TeSe3O12 (space group #3), +3% shear strain between [001] and [010]; PBEsol (remark: without LO-TO splitting); highest phonon wavenumber at q = 0 (without LO–TO splitting) 733 1/cm
CdZnSeTe (space group #160), -0.8% biaxial strain in the (10-10) plane; LDA; strain energy 0.981 meV per atom; mean in-plane stress σ_∥ (positive = tensile) -0.700 GPa
SrHfNb2O8 (strontium hafnium niobium oxide) (space group #12); HLE17; electron effective mass 1.16 mₑ
Cd2SeTe (space group P3m1); HISS; calculated bandgap energy 1.4 eV
ZrWN2 (zirconium tungsten nitride) (space group #187); PBEsol; E_f -0.9 eV atom⁻¹
Ba3In2O6 (barium indium oxide) (space group #139), -1% biaxial strain in the (110) plane; PBEsol; ε_s 27
GeSi3 (space group Pmmn); PET-OMAD-S (machine-learned potential) (remark: without LO-TO splitting); highest phonon wavenumber at q = 0 (without LO–TO splitting) 492 1/cm [experiment: Si0.75Ge0.25 (diamond-type random alloy, Fd-3m): highest zone-centre phonon 502 cm⁻¹ (film, 300 K, Raman scattering)]
Hf2SnS4Se2 (space group #8); DD-r2SCANH+SOC; calculated bandgap energy 1.1 eV
SrGaN (strontium gallium nitride) (space group #129); HSE12s; frequency of the lowest Γ-point optical mode (negative values denote imaginary frequencies) 60.80 1/cm
Ca2AgCuP2 (calcium silver copper phosphide) (space group #187); r2SCAN; frequency of the lowest Γ-point optical mode (negative values denote imaginary frequencies) 74.75 1/cm
TaS (tantalum sulfide) (space group #187); rSCAN (remark: doubtful: it includes the strain energy of another functional's geometry); E_f -0.8 eV atom⁻¹
CdHg4Te5 (cadmium mercury telluride) (space group #119); Stillinger-Weber (force field); C44 18.58 GPa; Hill-averaged Poisson ratio 0.338; polycrystalline longitudinal sound velocity 2.871 km/s; polycrystalline transverse sound velocity 1.422 km/s; Debye characteristic temperature from elastic data 147.0 K
IrGaO4 (space group Cmmm); HSE06; D(E) averaged from about 0.4 eV below to about 0.4 eV above E_F 0.313 states/eV per atom
HfTiRu2 (space group Fm-3m), +1.2% biaxial strain in the (001) plane; r2SCAN; frequency of the lowest Γ-point optical mode (negative values denote imaginary frequencies) 171.9 1/cm
Be2AsN3 (space group Cmc21); PBEsol; mean long-wavelength refractive index 2.314
CsRbH2S2 (space group #6), +1.5% biaxial strain in the (100) plane; r2SCAN; volume per atom 29 A^3/atom